1. ordered BaS0.75Se0.25 (space group No. 221), at the lattice parameters of Sr4S3Se: HISS+SOC calculated smallest direct gap 2.711 eV
2. CsKZrF6 (space group No. 149): HSEsol calculated smallest direct gap 8.906 eV
3. RbCdYBr5Cl (space group No. 1), +1% [001] uniaxial strain: HSE06 calculated smallest direct gap 4.670 eV
4. MgZn2O3 (space group I-4m2), at 2 GPa: HSE06 calculated smallest direct gap 3.081 eV; vs measured: MgZn2O3 (alloy, P63mc): band gap = 3.99 eV (film, optical transmission)
5. ε-InSe, uniaxially strained by +1.5% along [11-20], zero transverse strain: LDA (remark: doubtful: the gap is so narrow that the bands may be crossed or inverted) calculated smallest direct gap 0.066 eV; vs measured: unstrained InSe (P-6m2): band gap = 1.31 eV (4 K, near-band-edge photoluminescence peak)
6. zinc-blende BeS (space group No. 216), -2% [110] uniaxial strain: TASK calculated smallest direct gap 6.777 eV
7. CsLi2F3 (space group No. 139): HSE06 calculated smallest direct gap 9.449 eV
8. Hg3S2Se (space group No. 36), at the lattice parameters of Cd3S2Se: HSEsol calculated smallest direct gap 0.218 eV
9. GaGeO3 (space group No. 162), at the lattice parameters of GaSiO3: DD-RSH-CAM calculated smallest direct gap 6.756 eV
10. CdPb2SeTe2 (space group I-4m2): HSEsol calculated smallest direct gap 1.421 eV
11. cubic perovskite SrSiO3: HSE06 calculated smallest direct gap 5.531 eV
12. SrCa3O4 (space group Pm-3m): LDA calculated smallest direct gap 3.203 eV